Simulation summary

LaAgAuGa$_{2}$ [#129] | MACE-MPA-0 (machine-learned potential) | lowest ω$_{opt}$(Γ) (< 0 if imaginary): 21.76 cm⁻¹
Ba3V2O8 [R-3m], -2% biaxial strain in the (0001) plane | HSE06 | theoretical direct band gap: 5.680 eV | energy relative to the unstrained structure: 5.591 meV per atom | average in-plane normal stress (+ tensile, − compressive): -2.643 GPa; vs measured: unstrained Ba3V2O8 (R-3m): band gap 3.8 eV (powder, diffuse reflectance)
ordered Al$_{0.25}$In$_{0.5}$Ga$_{0.25}$P$_{0.75}$Sb$_{0.25}$ [#6], +1.6% biaxial strain in the (001) plane | HSE06 | theoretical band gap E$_{g}$: 1.1 eV
C$_{3}$H$_{12}$AlN [#160] | r2SCAN+D3(BJ)-ATM (remark: doubtful) | reciprocal of the direction-averaged inverse hole effective mass: 3.559 m_0
La$_{2}$ScGaO$_{6}$ [#12], on the lattice of La2ScAlO6 | evGW0@r2SCAN | theoretical band gap E$_{g}$: 6.0 eV
ScFe$_{4}$Ga [#216], spins parallel | HSE06 | net magnetic moment μ: 1.7 μ_B/atom
PtCoAl [#194] | EAM (force field) | bulk modulus K: 148 GPa
Nb$_{3}$MoN$_{4}$ [#187], +1.5% biaxial strain in the (0001) plane | CHGNet 0.3.0 (machine-learned potential) | energy relative to the unstrained structure: 3.209 meV per atom | average in-plane normal stress (+ tensile, − compressive): 3.208 GPa
iron distannide [#70] | BLYP | net magnetic moment μ: 0.6 μ_B/atom
ScZn$_{3}$AlO$_{6}$ [#160], -2.25% biaxial strain in the (11-20) plane | AM05 | theoretical direct band gap: 2.315 eV
MnIr$_{3}$Al$_{2}$ [#164] | PBEsol (remark: without LO-TO splitting) | highest phonon wavenumber at q = 0 (without LO–TO splitting): 335 cm⁻¹
Ru4Rh3Co [Pm], +0.8% biaxial strain in the (001) plane | PBEsol | V/N: 13 Å^3/atom
CdHg3Mg4S2Se6 [Cm], -2% uniaxial strain along [010] | PET-MAD-S 1.6 (machine-learned potential) | energy relative to the unstrained structure: 1.534 meV per atom | uniaxial tensile stress (negative in compression): -0.898 GPa
LaRhAl4Si2 [P4/mmm] | PBEsol | heat of formation: -0.7 eV/atom
Na$_{2}$VS$_{2}$F [#12], at 4 GPa | PBEsol+DMFT | largest local d moment surviving at long times in the paramagnet: 1.326 μB | largest instantaneous d-shell magnetic moment: 2.174 μB | mass enhancement m*/m: 2.483
ordered Sc$_{0.6}$In$_{0.2}$Al$_{0.2}$N [#160], +1.5% biaxial strain in the (10-10) plane, other dimensions held | PBEsol | reciprocal of the direction-averaged inverse hole effective mass: 0.560 m_0 | energy relative to the unstrained structure: 7.354 meV per atom | average in-plane normal stress (+ tensile, − compressive): 7.256 GPa
RhCu$_{4}$Al$_{5}$ [#12], +1.5% biaxial strain in the (010) plane | HISS | V/N: 14 Å^3/atom
ZnIn$_{4}$P$_{4}$Te [#160] | SevenNet-0 (machine-learned potential) | lowest ω$_{opt}$(Γ) (< 0 if imaginary): 33.65 cm⁻¹
As$_{2}$SSe$_{2}$ [#12], at 0.5 GPa | r2SCAN+D3(BJ) (remark: doubtful) | lowest photon energy hν with α ≥ 10 μm⁻¹: 1.252 eV
chalcopyrite copper aluminum selenide, +0.5% uniaxial strain along [001] | r2SCAN0 (remark: doubtful: the differences between the cells may be largely numerical noise or rounding) | theoretical band gap E$_{g}$: 3.3 eV; vs measured: unstrained CuAlSe2 (chalcopyrite, I-42d): band gap 2.7 eV (298 K)
A15 Mo3Si [Pm-3n], +1.5% biaxial strain in the (001) plane | rMS-RPBEl (remark: doubtful) | density of states within about 0.2 eV of the Fermi energy: 0.498 states/eV per atom
CaGeSeO$_{6}$ [#149] | PBEsol (remark: doubtful) | reciprocal of the direction-averaged inverse hole effective mass: 5.450 m_0
Pb$_{2}$CdSnTe$_{4}$ [#66], +0.8% uniaxial strain along [100] | r2SCAN | V/N: 33 Å^3/atom
Pt$_{2}$Ni$_{3}$B$_{2}$ [#12], at 1.5 GPa | PBEsol | optical reflectance for 589 nm light: 59.74 % | real part of the complex refractive index at 589 nm: 2.534 | extinction coefficient k at 589 nm: 3.562 | real part of the complex refractive index at 193 nm: 1.933 | extinction coefficient k at 193 nm: 1.687
TiCo$_{7}$ [#187] | MS-PBEl (remark: doubtful) | net magnetic moment μ: 1.1 μ_B/atom
CoAuSn [#139] | r2SCAN | density of states within about 0.2 eV of the Fermi energy: 0.695 states/eV per atom
Al$_{2}$B$_{2}$P$_{3}$Sb [#160] | PET-MAD-S 1.6 (machine-learned potential) | V/N: 18 Å^3/atom
dicopper telluride [#63], +2% biaxial strain in the (010) plane | mBEEF | density of states within about 0.2 eV of the Fermi energy: 0.397 states/eV per atom
Ac$_{2}$HfN$_{2}$O$_{2}$ [#139] | r2SCAN (remark: doubtful) | reciprocal of the direction-averaged inverse hole effective mass: 0.387 m_0
PbTi$_{3}$O$_{7}$ [#11], -1.5% uniaxial strain along [010] | r2SCAN | energy relative to the unstrained structure: 2.032 meV per atom | uniaxial tensile stress (negative in compression): -3.449 GPa
In$_{4}$B$_{3}$P$_{3}$As$_{4}$ [#160], at 4.5 GPa | PBEsol | V/N: 19 Å^3/atom
Fe$_{3}$GaZn$_{2}$ [#123] | MACE-MPA-0 (machine-learned potential) (remark: doubtful: the cell is unstable against strain in DFT) | C$_{11}$: 88.14 GPa | C$_{12}$: 160.6 GPa | C$_{13}$: 122.1 GPa | C$_{33}$: 207.3 GPa | C$_{44}$: 94.94 GPa